Experimentally, Ta2O5 (Amm2) has a band gap of 4.0 eV (powder, diffuse reflectance). PBE0@PBE predicts that Ta2O5 [Cmmm, No. 65] has a computed direct gap Eg,dir of 5.251 eV.
When GaSe (P-6m2) is measured, the smallest direct gap is 2.02 eV (2H epsilon layered hexagonal, 300 K, optical absorption). HSE06@PBE predicts that 2H ε-GaSe has a computed direct gap Eg,dir of 1.518 eV.
DFT-PBEsol gives the (10-10) surface of Ge3Sn [P-3m1] (7.2 Å film, hydrogen-capped) a computed direct gap Eg,dir of 0.617 eV.
In the lab, bulk ZnS (zincblende, F-43m) shows a band gap of 3.54 eV (300 K, direct). RPBE gives zinc blende ZnS(110) surface (7.7 Å film) a computed direct gap Eg,dir of 2.548 eV.